First-principles data

Au₇Mg (space group Fm3̄m) was studied in r2SCAN+rVV10, where its volume per atom equals 17.2 Å³ per atom. Within PBE0, O₅₆P₁₆ReZr₇ (space group P1̄) is found to have a volume per atom of 14.8 Å³ per atom. Fe₂NiSe₄ (space group C2/m) was studied in r2SCAN, where its volume per atom equals 18.4 Å³ per atom. KSe₂Y (space group R3̄m) was studied in r2SCAN+rVV10, where its volume per atom equals 28.5 Å³ per atom. HgZn3Te4 (space group Pmn21) was studied in r2SCAN, where its volume per atom equals 30.1 Å³ per atom. Within r2SCAN+rVV10, MgNi₂ (space group Fd3̄m) is found to have a volume per atom of 12.7 Å³ per atom. In the lab, MgNi2 (P63/mmc) shows a volume of 13.29 Å³/atom (diffraction). AuPt₈S₈Sn₇ (space group P1) was studied in r2SCAN, where its volume per atom equals 19.4 Å³ per atom. AlHf₄N₃ (space group P6₃/mmc) was studied in PBEsol, where its volume per atom equals 13.4 Å³ per atom.